{"compound": "tetragonal Au11AgCu10Pd2", "space_group": "P4/mmm", "method": "DFT (r2SCAN)", "volume [Å³ per atom]": 14.8}
{"compound": "monoclinic BeSi4O9", "space_group": "C2", "method": "HSEsol", "volume [Å³ per atom]": 11.8}
{"compound": "orthorhombic Sc7Y3O14", "space_group": "Amm2", "method": "DFT (r2SCAN)", "volume [Å³ per atom]": 11.6}
{"compound": "Na2LiCuMg2Te4", "space_group": "C2/m", "method": "r²SCAN+rVV10", "volume [Å³ per atom]": 26.6}
{"compound": "orthorhombic IrSiAs", "space_group": "Pmn21", "method": "DFT (r2SCAN)", "volume [Å³ per atom]": 16.3}
{"compound": "trigonal WSbAsSe2", "space_group": "P312", "method": "optB88-vdW", "volume [Å³ per atom]": 26.3}
{"compound": "tetragonal Pd8Fe", "space_group": "I4/mmm", "method": "DFT (r2SCAN)", "volume [Å³ per atom]": 14.7}
{"compound": "tetragonal Pt12Th", "space_group": "I4/mmm", "method": "DFT (r2SCAN)", "volume [Å³ per atom]": 16.9}
{"compound": "rhombohedral WSi2P4", "space_group": "R3m", "method": "DFT (r2SCAN)", "volume [Å³ per atom]": 19.1}
{"compound": "GaCsSe2-mC16", "method": "r²SCAN+rVV10", "volume [Å³ per atom]": 33.3}
{"compound": "rhombohedral WV12N3", "space_group": "R-3", "method": "DFT (r2SCAN)", "volume [Å³ per atom]": 12.0}
{"compound": "tetragonal Th3SbN3", "space_group": "P42/mnm", "method": "DFT (r2SCAN)", "volume [Å³ per atom]": 21.8}
{"compound": "monoclinic Be13Ca2N10", "space_group": "C2", "method": "r²SCANh", "volume [Å³ per atom]": 7.5}
{"compound": "TaSe2", "space_group": "P-62c", "method": "r²SCAN+D4", "volume [Å³ per atom]": 23.5, "experimental value": "TaSe2 (P63/mmc): volume = 21.58 Å³/atom (diffraction)"}
{"compound": "Li2BaS2", "space_group": "I4/mmm", "method": "DFT (r2SCAN)", "volume [Å³ per atom]": 20.3}
{"compound": "tetragonal Sn2Ti6H", "space_group": "I4/mmm", "system": "spin-unpolarized", "method": "DFT (r2SCAN)", "volume [Å³ per atom]": 16.0}
{"compound": "Ba4La8Zn3FeO20", "space_group": "P-42m", "method": "r²SCAN+U", "volume [Å³ per atom]": 15.4}
{"compound": "2H-NiBaO3", "space_group": "P63/mmc", "method": "r²SCAN+rVV10", "volume [Å³ per atom]": 13.0, "experimental value": "volume = 13.20 Å³/atom (diffraction)"}
{"compound": "orthorhombic Mo3Rh2O12", "space_group": "Pbcn", "method": "DFT (r2SCAN)", "volume [Å³ per atom]": 16.2}
{"compound": "triclinic MoNa2O3", "space_group": "P-1", "method": "r²SCAN+U", "volume [Å³ per atom]": 11.7}
{"compound": "tetragonal TiCaSrO4", "space_group": "P4/nmm", "method": "DFT (r2SCAN)", "volume [Å³ per atom]": 13.0}
{"compound": "tetragonal PtNb", "space_group": "P4/mmm", "method": "DFT (r2SCAN)", "volume [Å³ per atom]": 16.1}
{"compound": "monoclinic Ta2ZrC3", "space_group": "C2/m", "method": "DFT (r2SCAN)", "volume [Å³ per atom]": 11.7}
{"compound": "Y2MgGeO6", "space_group": "R3", "method": "DFT (r2SCAN)", "volume [Å³ per atom]": 11.0}
{"compound": "monoclinic Ga3Cs4BTe8", "space_group": "Cc", "method": "r²SCAN+rVV10", "volume [Å³ per atom]": 37.3}
{"compound": "rhombohedral Hf6C5Bi2", "space_group": "R-3m", "system": "spin-unpolarized", "method": "DFT (r2SCAN)", "volume [Å³ per atom]": 16.3}
{"compound": "monoclinic Al4Ti18Mg2C15", "space_group": "C2/m", "method": "DFT (r2SCAN)", "volume [Å³ per atom]": 12.0}
{"compound": "orthorhombic Y2S3", "space_group": "Fddd", "system": "spin-unpolarized", "method": "DFT (r2SCAN)", "volume [Å³ per atom]": 26.1, "experimental value": "Y2S3 (P21/m): volume = 23.57 Å³/atom (293 K, diffraction)"}
{"compound": "orthorhombic Al2InN3", "space_group": "Cmc21", "method": "DFT (r2SCAN)", "volume [Å³ per atom]": 11.8}
{"compound": "trigonal In6Cs2Ge3Te14", "space_group": "P-3m1", "method": "r²SCAN+rVV10", "volume [Å³ per atom]": 37.7, "experimental value": "volume = 37.08 Å³/atom (293 K, diffraction)"}
{"compound": "trigonal BeNi2Co3Ge3", "space_group": "P3m1", "method": "DFT (r2SCAN)", "volume [Å³ per atom]": 11.4}
{"compound": "tetragonal SnNi2Co2Mn2Ge", "space_group": "P-4m2", "method": "DFT (r2SCAN)", "volume [Å³ per atom]": 12.9}